Computed values

orthorhombic InAl₃As₄ (No. 65) by HSE → calculated band gap 0.0 eV
trigonal SiC (No. 156) by B1WC → onset of strong absorption (10 per μm) 5.647 eV, reflectance at 589 nm 19.05 %, refractive index at 589 nm 2.549, extinction coefficient at 589 nm 0.000, refractive index at 193 nm 3.766, extinction coefficient at 193 nm 0.634 [experiment: SiC (hexagonal, P63mc): refractive index 2.63 (300 K)]
triclinic C₁₀H₆Se₂ (No. 2) by HSE06+D3 → volume 12 Å³/atom [experiment: volume 12.25 Å³/atom (298 K, diffraction)]
orthorhombic ZnHg₂Te₃ (No. 36) by r²SCAN → formation energy -0.3 eV/atom
Zn2ScAl3O8 (Cm) by r²SCAN (remark: doubtful) → hole mass (harmonic mean over directions) 2.095 m_e
monoclinic La₃Zn₂Ga₄ (No. 12) by vdW-DF2 → density of states within about 0.2 eV of the Fermi level 0.637 states/eV per atom
NiFeCo6 (Cmmm) by DFT-LDA → magnetic moment 1.5 μB/atom
rhombohedral In₃Ga₄P₆As (No. 160), ε_biax = +2% in the (0001) plane by GGA-PBEsol → electron effective mass 0.07 m_e